Simulation summary

Calculations on calcium metagermanate (CaGeO3) in R-3c, #167 with GGA-PBEsol yield a mean atomic volume of 14.2 A^3/atom. Experimentally, CaGeO3 (Pnma) has a volume of 10.32 Å³/atom (diffraction).